First-principles data

| Crystal | Space group | Case | Method | Remark | Result | expt. |
|---|---|---|---|---|---|---|
| theta-Al2O3(1 0 0) surface | - | film 11.5 angstroms in thickness | HSE06@PBE | - | E_vac − E_CBM 2.15 eV | Al2O3 (amorphous): electron affinity 3 eV |
| CsRb4Ca2As3(1 0 0) surface | I4/mmm, #139 | film 10.9 angstroms in thickness | r2SCAN meta-GGA | - | E_vac − E_VBM 1.85 eV | - |
| NiPS3 | - | sheet | optB86b-vdW | not the ground state | N(E) within ~0.4 eV of EF 0.357 states/eV per atom; DOS spin polarization near EF 0.22 %; maximum local spin moment 1.195 μB | - |
| LuNi2B2C(1 0 0) surface | I4/mmm, #139 | film 6.9 angstroms in thickness | DFT (PBE) | - | N(E) within ~0.2 eV of EF 0.503 states/eV per atom | - |
| SbPbAsO6 | P312 | (11-20) surface, 7.8 Å film | DFT (PBE) | - | E_vac − E_VBM 7.20 eV | - |
| H2Al2S3O | - | two-dimensional crystal | DFT (PBEsol) | doubtful | E_vac − E_VBM 4.89 eV | - |
| TiW | Cmmm | (100) surface, 7.8 Å film | DFT (PBEsol) | - | mean NN distance 2.624 angstrom; extent of the slab's atomic coordinates along the surface normal 6.164 angstrom; shortest interatomic distance d_min 2.567 angstrom | - |
| AlCl3 | C2/m, #12 | Zn_{Al}, doped with 12.5% zinc and biaxially strained by -1.5% in the (001) plane | PBE+D3(BJ) | - | net magnetic moment of the simulation cell (spin only) 1 μB; maximum local spin moment 0.050 μB | - |
| In3GaTe4 | P-1 | (010) surface, 13.9 Å film | rev-vdW-DF2 | - | work function Φ 4.21 eV | - |
| NbAl12(0 0 1) surface | Im-3, #204 | film 7.6 angstroms in thickness | PET-OMAD-S (machine-learned potential) | - | surface energy γ 1.23 J/m^2 | - |
| In2PSb | Cm | - | HSE06 hybrid DFT | doubtful: the step to a band edge, which was taken from another method's bands, may not hold here | calculated band gap 0.00 eV | - |
| Hf2ZrC3 | P2/m | B substituting for C (site 1 of 4), 8.33% B | DFT (PBEsol) | - | lattice parameter a 5.690 angstrom; unit-cell parameter b 3.286 angstrom; unit-cell edge length c 8.045 angstrom; mean dopant–neighbour distance over the 6 closest atoms 2.357 angstrom; relative change in volume per atom 0.824 % | - |
| HfZrTi2N4 | Pmmm, #47 | W_{Zr}, 1 out of 4 | DFT (PBEsol) | - | lattice parameter a 3.093 angstrom; unit-cell parameter b 4.360 angstrom; unit-cell edge length c 6.195 angstrom; mean dopant–neighbour distance over the 6 closest atoms 2.172 angstrom; relative change in volume per atom -1.372 % | - |
| Sn4SSe2Te | Pm | - | rev-vdW-DF2 | - | volume 28.2 Å³/atom | - |
| WCo(11-20) surface | P-6m2, #187 | film 5.4 angstroms in thickness | EAM (force field) | - | surface energy γ 2.48 J/m^2 | - |
| Ga2Te3(0 1 0) surface | Cc, #9 | film 14.2 angstroms in thickness | HSE06@PBE | - | calculated band gap 0.95 eV | bulk Ga2Te3 (defect zincblende, F-43m): band gap 1.35 eV |
| Rh(1 1 1) surface | - | film 6.6 angstroms in thickness | r2SCAN meta-GGA | - | calculated band gap 0.00 eV | bulk Rh (Fm-3m): band gap 0 eV (a metal, no gap) |
| InGaSSe | - | two-dimensional crystal | DFT (PBE) | doubtful | E_vac − E_VBM 5.86 eV | - |
| PdNi3(1 1 0) surface | Pmmm, #47 | film 8.3 angstroms in thickness | r2SCAN meta-GGA | - | magnetic moment per atom 0.69 μB/atom | - |
| Sr2MgB2O6(1 0 0) surface | C2/m, #12 | film 12.0 angstroms in thickness | MACE-MPA-0+D3(BJ) (machine-learned potential) | - | surface energy γ 1.28 J/m^2 | - |
| InGa2AlS6 | Cm | sheet, 1 layer | HSE06@PBE | doubtful | E_vac − E_CBM 4.92 eV | - |
| FeI2 | P-3m1 | sheet, 3 layers | r2SCAN meta-GGA | - | N(E) within ~0.2 eV of EF 0.979 states/eV per atom; DOS spin polarization near EF -100 %; maximum local spin moment 3.569 μB | - |
| Na4ZnCdS4 | I222, #23 | - | MACE-MPA-0 (machine-learned potential) | - | volume 23.4 Å³/atom | - |
| SnSi7 | Amm2, #38 | neutral Si_{Sn}, supercell size: 32 atoms | DFT (PBEsol) | - | avg. 1NN radial relaxation around the defect (+ outward, − inward) -0.167 angstrom; max. displacement of host atoms 0.181 angstrom | - |
| chlorargyrite (AgCl) | - | - | DFT (PBE) | - | lattice parameter a 5.610 angstrom; mass per unit volume 5.391 g cm⁻³; mean NN distance 2.805 angstrom; shortest interatomic distance d_min 2.805 angstrom | a = 5.549 Å (chlorargyrite), density 5.56 g/cm³ (single crystal, 293 K) |
| zinc-blende GaP | F-43m | (110) surface, 9.6 Å film | DFT (PBE) | - | E_vac − E_CBM 4.29 eV | electron affinity 3.45 eV (single crystal, (110) face, cleaved surface, approximate preliminary value, photoemission) |
| TaNbP2 | Pc, #7 | neutral V_{Ta}, 32-atom cell, chemical potentials of the pure elements | PET-OMAD-S+D3(BJ) (machine-learned potential) | - | E_form 4.25 eV | - |
| CuZnS2 | P3m1, #156 | - | PET-OMat-S (machine-learned potential) | - | elastic stiffness constant C44 17.82 GPa; isotropic Poisson ratio (VRH) 0.360; longitudinal sound velocity vl (polycrystalline) 4.950 km/s; speed of sound (shear waves, polycrystal) 2.313 km/s; Debye temperature derived from elastic moduli 290.9 K | - |
| CdHgZnSe3 | P3m1, #156 | - | PET-OMat-S (machine-learned potential) | - | volume 28.1 Å³/atom | - |
| Ta2NbC3(0 0 1) surface | Immm, #71 | film 14.3 angstroms in thickness | DFT (PBEsol) | - | surface energy γ 3.84 J/m^2 | - |
| awaruite (Ni3Fe) | - | (1 1 1) surface, film 6.1 angstroms in thickness | WC | - | magnetic moment per atom 1.26 μB/atom | - |
| Li2TaNbO6(11-20) surface | R-3, #148 | film 10.3 angstroms in thickness | DFT (PBEsol) | - | E_vac − E_CBM 3.90 eV | - |